Calculated properties

K3NaCaC3N6 [R-3m, #166], temperature: 300 | Boltzmann equation in PET-MAD, on a structure that the potential relaxed and DFT didn't | isotropic average of the lattice thermal conductivity κl at room temperature from MLP-based BTE calculations: 1.50 W/m-K | maximum directional lattice thermal conductivity κ_lat at room temperature (BTE with MLIP force constants): 1.53 W/m-K | Boltzmann-transport lattice thermal conductivity κl along the poorest-conducting direction at room temperature from a machine-learned force field: 1.43 W/m-K | ratio of maximum to minimum directional lattice thermal conductivity at room temperature from the Boltzmann transport equation with a machine learning interatomic potential: 1.07 | MLIP-BTE average κ_lat at room temperature with no isotope scattering: 1.50 W/m-K | mean ratio of phonon linewidth to phonon frequency at room temperature from the Boltzmann equation with MLIP force constants: 5.64 %
LiAsSe2 [P2_1/c, #14] | r2SCAN+rVV10 | V/N: 21.8 Å³/atom [observed: LiAsSe2 (Cc): volume = 21.74 Å³/atom (100 K, diffraction)]
MgAs4 [P2_1/c, #14] | HSE06 | calculated minimum direct energy gap: 0.88 eV
Ni11V2O16 [Cm, #8] | r2SCAN+U (remark: the magnetic order is undecided) | net magnetization: 0.28 μ_B/atom
D019 Mn3Sn | r2SCAN+DMFT at 600 K with a fixed double counting | relative change in ρ at one-tenth of the assumed scattering rate: 0.00 % | paramagnetic PF (DMFT, 600 K): 0.1 μW/(cm K²) | electronic thermal conductivity κe in the paramagnetic state at 600 K from DMFT: 7.0 W/m-K
AgBi3S5 [C2/m] | r2SCAN+rVV10 | net magnetization: 0.00 μ_B/atom
V2Te2O7F2 [P-1, #2] | r2SCAN+U+rVV10 | density: 5.09 g/cm3 | decomposition energy ΔEd (compound minus competing phases): 11 meV/atom
Sr4LaBiTe4 [I4/m, #87] | Meep, on r2SCAN with the gap of HSE06 | wire-grid polarisation extinction ratio for 248 nm light: 37.0 dB | WGP transmittance at 248 nm: 44 %
W4FeB4 [C2/m, #12] | PBEsol | shear modulus G: 206 GPa | Young's modulus of elasticity: 520 GPa
Ra6TmAc(BO3)6 [R-3, #148] | r2SCAN | V/N: 15.8 Å³/atom
NaBa4Sc2B8O18Cl3 [P4_2nm, #102] | r2SCAN | net magnetization: 0.00 μ_B/atom
KLiLaTaO5 [P4/nmm, #129] | r2SCAN | density: 5.76 g/cm3 | decomposition energy ΔEd (compound minus competing phases): -1 meV/atom | atomization energy per atom: 6.20 eV/atom
LaTe [P-6m2, #187] | r2SCAN | V/N: 34.9 Å³/atom [observed: LaTe (Fm-3m): volume = 33.11 Å³/atom (diffraction)]
LiCa2Pd3(01-12) [R-3m, #166] | r2SCAN | E_vac − EF: 3.01 eV
AgTe4(01-18) [R-3m, #166] | r2SCAN+rVV10 | E_surf: 0.40 J/m²
Cs4Pd [P4/mcc] | r2SCAN+rVV10 | net magnetization: 0.13 μ_B/atom
stannite Cu2CdSnS4 [I-42m, #121] | r2SCAN+rVV10 | shear modulus G: 25 GPa | Young's modulus of elasticity: 67 GPa
ordered Mg0.5Zn0.5O [Pmc2_1, #26] | r2SCAN | hydrostatic piezoelectric charge coefficient: 1.6 pC/N | lowest eigenvalue of the piezoelectric strain tensor d_3jk (field along polar axis 3): -7.2 pC/N | max. piezoelectric shear coefficient d_shear: 19.5 pC/N | max. thickness-shear k²: 20.9 %
Fe3Sn2S2 [R-3m, #166] | r2SCAN | shear modulus G: 48 GPa | Young's modulus of elasticity: 118 GPa
SmNiBC [P4/nmm] | r2SCAN | V/N: 12.7 Å³/atom
ZnIn2As2I2 [Pmn21] | r2SCAN+rVV10 | density: 5.22 g/cm3 | decomposition energy ΔEd (compound minus competing phases): 67 meV/atom | atomization energy per atom: 2.71 eV/atom
CaCu3Co4O12 [Im-3, #204] | r2SCAN (remark: the magnetic order is undecided) | net magnetization: 0.05 μ_B/atom
galena (PbS) [Fm-3m], carriers: both | HSE06 | me* (HSE06, lightest direction): 0.11 m₀ | largest principal electron effective mass (HSE06): 0.11 m₀ | electron density-of-states effective mass (HSE06): 0.24 m₀ | assured electron DOS mass mde calculated with the HSE06 hybrid functional: 0.24 m₀ | electron Fermi-surface complexity factor calculated with the HSE06 hybrid functional: 3.3 | assured electron complexity factor (HSE06): 3.3
Y8CuP5S3(0001) [P6_3/mmc, #194] | r2SCAN | E_surf: 1.34 J/m²